Computed values

We ran r2SCAN on CrLa₂O₆ (C2/c, monoclinic) and found that its shear modulus of elasticity is 37 GPa and its Young modulus is 100 GPa. When GaZnCuCo (F-43m, cubic) is calculated with r2SCAN, the shear modulus of elasticity is 60 GPa and the Young modulus is 157 GPa. When half-Heusler IrMnSb (F-43m, cubic) is calculated with r2SCAN, the shear modulus of elasticity is 45 GPa and the Young modulus is 122 GPa. We ran r2SCAN+rVV10 on zinc-blende ZnSe and found that its shear modulus of elasticity is 30 GPa and its Young modulus is 78 GPa. Experimentally, ZnSe (F-43m) has a shear modulus of 29.1 GPa and a Young's modulus of 67.2 GPa (cubic). When ReAlSi (I4mm) is calculated with PBEsol, the shear modulus of elasticity is 176 GPa and the Young modulus is 418 GPa. When IrCo₃ (Amm2, orthorhombic) is calculated with r2SCAN, the shear modulus of elasticity is 90 GPa and the Young modulus is 241 GPa. We ran r2SCAN on Ga₁₂O₁₇ (C2/m, monoclinic) and found that its shear modulus of elasticity is 58 GPa and its Young modulus is 149 GPa. When Ir₈SrO₂₀ (P-42₁m, tetragonal) is calculated with r2SCAN, the shear modulus of elasticity is 56 GPa and the Young modulus is 149 GPa. When ScGe₂ (Cmcm, orthorhombic) is calculated with r2SCAN, the shear modulus of elasticity is 60 GPa and the Young modulus is 147 GPa. When GaIn₂As₃ (P3m1, trigonal) is calculated with r2SCAN+rVV10, the shear modulus of elasticity is 32 GPa and the Young modulus is 83 GPa. When Zr4Si4As2SeS (P4mm) is calculated with r2SCAN, the shear modulus of elasticity is 80 GPa and the Young modulus is 198 GPa. When NaMg₆AlGe₃O₁₄HF (P-1, triclinic) is calculated with r2SCAN, the shear modulus of elasticity is 43 GPa and the Young modulus is 107 GPa. We ran r2SCAN on AlLiC (P6₃mc, hexagonal) and found that its shear modulus of elasticity is 118 GPa and its Young modulus is 270 GPa. We ran r2SCAN+rVV10 on (HCl)(PF5)7 (Amm2) and found that its shear modulus of elasticity is 4 GPa and its Young modulus is 11 GPa. When C40 TaSi2 (P6422) is calculated with r2SCAN, the shear modulus of elasticity is 157 GPa and the Young modulus is 371 GPa. When TaSi2 (P6422) is measured, the shear modulus is 151 GPa (295 K, resonant ultrasound spectroscopy) and the Young's modulus is 359 GPa (295 K, resonant ultrasound spectroscopy). When Sc6Se5 (C2/m) is calculated with r2SCAN, the shear modulus of elasticity is 38 GPa and the Young modulus is 98 GPa.